DFT results

YInS2 (R-3m) by DFT-PBEsol => elastic Debye temperature 280.3 K
Cs3Cu2P2Rb (Pm, #6), -2.4% isotropic strain within the (100) plane by SevenNet-l3i5 (machine-learned potential) (remark: doubtful: it relaxed to a cell whose proportions differ from the given one's by over 8%) => volume 32 Å³ per atom
Cd2SeTe (I-42d), at 1.5 GPa by DFT-HSE06 => volume 31 Å³ per atom
Ti2SiMoC4 (P3m1) by LAK => density of states within about 0.2 eV of the Fermi level 0.263 states/eV per atom
CuIrVW (Pmmm, #47) by DFT-PBEsol => calculated band gap 0.0 eV
Al3Ga2PSb4 (R3m, #160), [0001], [11-20] shear strain component = +4.5% by MACE-MPA-0 (machine-learned potential) => lowest optical phonon at the zone centre (negative if imaginary) 34.12 cm⁻¹
RbCuSeTe2 (C2/c), on the lattice of RbAuSeTe2 by DFT-r2SCAN (remark: without LO-TO splitting) => highest zone-center phonon frequency 223 cm⁻¹
Mg6ScY (P4/mmm, #123) by DFT-HSE06 => formation energy -0.1 eV per atom
CHf2In (R3m, #160) by DFT-r2SCAN => resistivity from phonons at 300 K (in the basal plane) 8.736 μΩ cm, resistivity from phonons at 300 K (along c) 87.77 μΩ cm, electron-phonon coupling constant λ 0.157, electrons' mean free path at 300 K 19.88 nm [lab value: CHf2In (211 MAX phase, P63/mmc): resistivity = 55 μΩ cm (300 K); CHf2In (P63/mmc): resistivity = 20 μΩ cm (polycrystal, 295 K)]
Br6IrLiRb2 (P-3m1, #164), -2.4% isotropic strain within the (11-20) plane by rev-vdW-DF2 => volume 29 Å³ per atom
AlLiO4Zn2 (I-42m, #121) by LC-ωPBE => calculated band gap 9.8 eV
Pt2Se8SnTi (P2/m, #10) by DFT (LDA) (remark: doubtful: it includes the strain energy of another functional's geometry) => formation energy -0.5 eV per atom
α-BMo, +0.8% isotropic strain within the (100) plane by DFT-HSE06 => density of states within about 0.2 eV of the Fermi level 0.261 states/eV per atom, energy relative to the unstrained cell 2.776 meV/atom, mean in-plane stress, positive in tension 5.465 GPa
Cd3SnZn2 (P4/mmm, #123) by DFT-r2SCAN => volume 20 Å³ per atom
PdRuSc2 (Fm-3m, #225) by DFT-r2SCAN => electron-phonon coupling constant λ 0.076, electrons' mean free path at 300 K 35.47 nm
Ba2FInO3 (P4/nmm, #129) by DD-PBE0 => calculated band gap 4.7 eV [lab value: band gap = 4.28 eV (powder, diffuse reflectance)]
BCV2 (Amm2, #38) by rVV10 => volume 9 Å³ per atom
AlAsGaP (R3m, #160), under uniaxial strain of -2% in the [0001] direction by DFT-PBEsol => volume 21 Å³ per atom
B6As3PSb2 (P1) by DFT-PBEsol => mean electron effective mass 0.29 electron masses
BaSi2 (P4332, #212), +1.2% isotropic strain within the (001) plane by SOGGA => calculated band gap 0.0 eV [lab value: unstrained BaSi2 (orthorhombic BaSi2 type, Pnma): band gap = 1.3 eV (300 K, indirect)]
KORb (R-3m, #166) by DFT-HSE06 => mean electron effective mass 0.39 electron masses
FePt4Ru3 (I4/mmm, #139) by DFT-HSE06 (remark: not the ground state) => calculated band gap 0.0 eV
AlBa2O6Ta (Fm-3m, #225) by HSE06+BSE => binding energy of the lowest direct exciton 0.764 eV, refractive index at 589 nm with excitons 2.200
EuLaPo2 (P4/mmm, #123) by HSEsol => bulk modulus 46 GPa